Calculated properties

HfReN3 [Cmcm]
functional: r²SCAN
E$_{f}$: -0.80 eV atom⁻¹

TiV$_{4}$MnRu$_{2}$(111) surface [P4/mmm]
functional: r²SCAN
vacuum work function: 4.27 eV

AlBiO6PbTi [P4/m]
functional: PBEsol
ρ$_{calc}$: 6.99 g/cm^3
energy above the lowest-energy combination of other phases: 72 meV atom⁻¹

ε-Cu$_{3}$Sn(010) surface [Cmcm]
functional: RPBE
remark: on (010), next to Cu and Sn
dissociative adsorption barrier of gas-phase O$_{2}$ (RPBE): 0.05 eV
DFT-RPBE energy of side-by-side O$_{2}$ dissociation products: -2.29 eV

Sr10Ce2Cu3O6N6 [Immm]
functional: r²SCAN
remark: the magnetic order is undecided
maximum magnetic moment on an individual atom: 0.22 Bohr magnetons
unsigned degree of spin polarisation at E$_{F}$: 80 %
ferromagnetic stabilization energy relative to the lowest competing magnetic order: -1 meV per magnetic atom

Tl4Ru4O13 [R-3m]
functional: r²SCAN
net magnetic moment μ: 0.00 μB/atom

V$_{3}$Mo$_{2}$Re$_{4}$N$_{8}$(101) surface [Pmn2$_{1}$]
functional: r²SCAN
surface energy: 2.71 J/m^2

Rb3Ta3W13S32 [P-6m2]
functional: r2SCAN+rVV10
bulk modulus B$_{0}$: 39 GPa

Ca$_{7}$CuMg$_{16}$F$_{48}$ [C2/m]
functional: r2SCAN0
theoretical band gap: 6.28 eV

Ac2FeGaO6 [R32]
functional: r²SCAN
net magnetic moment μ: 0.00 μB/atom

LaNb$_{7}$O$_{19}$ [P$\bar{6}$c2]
functional: r²SCAN
cell volume per atom: 12.6 Å3/atom
experimental value: LaNb7O19 (P321): volume 12.58 Å³/atom (diffraction)

LaBiO$_{2}$Se(114) surface [I4$_{1}$/amd]
functional: r²SCAN
surface energy: 0.64 J/m^2

Ra$_{4}$Sb$_{3}$ [I$\bar{4}$3d]
functional: PBEsol
net magnetic moment μ: 0.00 μB/atom

ZnO [Cmmm]
functional: HSE06
theoretical smallest direct band-gap energy E$_{g}$,dir: 2.41 eV
experimental value: ZnO (P63mc): band gap 3.37 eV (powder, 10 K, photoluminescence)

CsRb3V4F12 [P63/mmc]
functional: HSE06
theoretical smallest direct band-gap energy E$_{g}$,dir: 3.66 eV
ρ$_{calc}$: 4.06 g/cm^3
energy above the lowest-energy combination of other phases: 31 meV atom⁻¹

Ni$_{3}$Sn [P6$_{3}$/mmc]
functional: r²SCAN
rigidity modulus: 74 GPa
elastic modulus (E): 197 GPa

HfZn$_{4}$P$_{4}$(0001) surface [P$\bar{3}$m1]
functional: r2SCAN+rVV10
surface energy: 0.41 J/m^2

MnTaN$_{2}$(114) surface [Cmcm]
functional: r2SCAN+rVV10
vacuum work function: 3.75 eV

NaGaGeO$_{4}$ [I$\bar{4}$]
functional: r²SCAN
cell volume per atom: 14.4 Å3/atom

Ga2S3 [I-42d]
functional: r²SCAN
ρ$_{calc}$: 3.64 g/cm^3
energy above the lowest-energy combination of other phases: 19 meV atom⁻¹
E$_{coh}$: 3.68 eV atom⁻¹
experimental value: Ga2S3 (Cc): density 3.7 g/cm³, cohesive energy 3.92 eV per atom (heats of formation)

CsRbSn$_{2}$P$_{2}$ [P3m1]
functional: r²SCAN
electronic contribution to the dielectric constant from r2SCAN: 8.07

NaSr$_{5}$Ni$_{8}$Zn$_{2}$Si$_{2}$ [P$\bar{3}$m1]
functional: r2SCAN+rVV10
cell volume per atom: 21.8 Å3/atom

GaS$_{2}$ [Pmm2]
functional: optB86b-vdW
ρ$_{calc}$: 2.95 g/cm^3

InTh$_{5}$Te$_{4}$(11$\bar{5}$) surface [P2/m]
functional: r2SCAN+rVV10
vacuum work function: 2.92 eV

Bi$_{2}$SeS$_{2}$ [Pnma]
functional: r2SCAN+rVV10
cell volume per atom: 26.1 Å3/atom

AlTe$_{2}$(10$\bar{1}$1) surface [P$\bar{3}$m1]
functional: rev-vdW-DF2
remark: perhaps lowered by a distortion
surface energy: 0.17 J/m^2

NaY$_{2}$Al$_{3}$Hf$_{2}$O$_{12}$ [I4$_{1}$/acd]
functional: PBEsol, at the ground state's structure
Ce(III) 5d level depth below E$_{C}$ (est.): 0.71 eV

Ba$_{2}$IrAu$_{2}$ [Cmcm]
functional: r²SCAN
cell volume per atom: 28.9 Å3/atom

L10 CuAu(100) surface [P4/mmm]
functional: r²SCAN
surface energy: 1.29 J/m^2

Mg$_{7}$Zn$_{2}$As$_{2}$Te$_{6}$ [P$\bar{4}$m2]
functional: HSE06
theoretical smallest direct band-gap energy E$_{g}$,dir: 0.88 eV

Ca$_{6}$C$_{9}$H$_{9}$Br$_{10}$Cl$_{2}$ [P$\bar{3}$]
functional: r²SCAN
ρ$_{calc}$: 2.71 g/cm^3
energy above the lowest-energy combination of other phases: 32 meV atom⁻¹
E$_{coh}$: 4.51 eV atom⁻¹

LaReO$_{4}$(CO$_{3}$) [P2$_{1}$]
functional: r2SCAN+rVV10
net magnetic moment μ: 0.00 μB/atom